Calculated properties

AlAs4Ga3 (space group P3m1) / PBE0@PBE / calculated smallest direct gap: 1.811 eV; vs lab value: Ga0.75Al0.25As (alloy, F-43m): band gap 1.81 eV (film, 300 K, direct, reflectivity)
CoFe9PdPt (space group Pm), +1.6% axial strain in the [001] direction / GGA-PBEsol / net magnetic moment: 2.21 μB/atom
S4SnZr (space group P2/m) / PET-OMAD-S+D3(BJ) (machine-learned potential) (remark: without LO-TO splitting) / highest zone-center phonon frequency: 338 cm-1
orthorhombic silicon diselenide, +1% biaxial strain in (100), no Poisson relaxation / r2SCAN+D3(BJ) / hole mass (harmonic mean over directions): 1.327 m_e / energy relative to the unstrained cell: 0.993 meV/atom / mean in-plane stress, positive in tension: 0.615 GPa
cubic NaTaO3 (space group Pm-3m) / r²SCAN (remark: doubtful) / hole mass (harmonic mean over directions): 1.614 m_e
As2Ga2In3N3 (space group Imm2) / PET-OMat-S (machine-learned potential) / bulk modulus: 88 GPa
AlAs2In2Sb (space group Imm2) / WC / formation energy: -0.22 eV/atom
BiFe2O6Ti (space group R3), strained +2.25% in shear between [11-20] and [0001] / GGA-PBE (remark: not the ground state) / mean distance to the nearest neighbour: 1.989 Å / shortest distance from Fe to its first shell of neighbours: 1.962 Å / longest distance from Fe to its first shell of neighbours: 2.282 Å
L12 Ag3Au / GGA-PBEsol / bulk modulus: 133 GPa
Ge5N8Si (space group I-4), -3% (100) biaxial strain / PET-OMAD-S+D3(BJ) (machine-learned potential) / energy relative to the unstrained cell: 13.78 meV/atom / mean in-plane stress, positive in tension: -6.466 GPa
Ga3Al3P5Sb (space group P3m1) / HSE / calculated band gap: 0.45 eV
MoO9W2 (space group Cmmm) / vdW-DF-cx / formation energy: -2.13 eV/atom
CrVO4-type O4PV (space group Cmcm) / r²SCAN / volume: 10.8 Å³/atom; vs lab value: volume 10.65 Å³/atom (diffraction)
alpha-bismuth ferrite, +1.2% (0001) biaxial strain / WC / mean electron effective mass: 3.20 m_e
CuMnP (space group Pnma), lattice parameters set to MnNiP values / LDA / density of states within about 0.4 eV of the Fermi level: 0.590 states/eV per atom / spin polarisation near the Fermi level: -29.98 % / largest spin moment on one atom: 0.958 μB
GaIn2Sb3 (space group C2221) / PBE+D3 / calculated band gap: 0.00 eV
InGaAlP3 (space group Cm), +1.5% biaxial strain in the (100) plane / GFN1-xTB (tight binding) / energy relative to the unstrained cell: 4.294 meV/atom / mean in-plane stress, positive in tension: 1.976 GPa
ClO4Rb (space group F-43m) / mBJ / mean electron effective mass: 1.10 m_e
CNNi8 (space group P4/mmm) / GGA-PBEsol / density of states within about 0.2 eV of the Fermi level: 1.507 states/eV per atom / spin polarisation near the Fermi level: -34.83 % / largest spin moment on one atom: 0.635 μB
AuCuLa2Se4 (space group Pma2) / GGA-PBEsol / hole mass (harmonic mean over directions): 0.914 m_e
Ag2CoNi (space group Pmm2), under 12 GPa pressure / GGA-PBEsol / net magnetic moment: 0.51 μB/atom
In3NaP4Sr (space group P-43m) / GW (G0W0@PBE) / calculated band gap: 0.74 eV
InNbC2 (space group P63mc), -1.5% biaxial strain in the (0001) plane / HSE06@PBE / calculated smallest direct gap: 2.287 eV
A15 Nb3Sb / rev-vdW-DF2 / calculated band gap: 0.00 eV; vs lab value: band gap 0 eV (A15, a metal, no gap)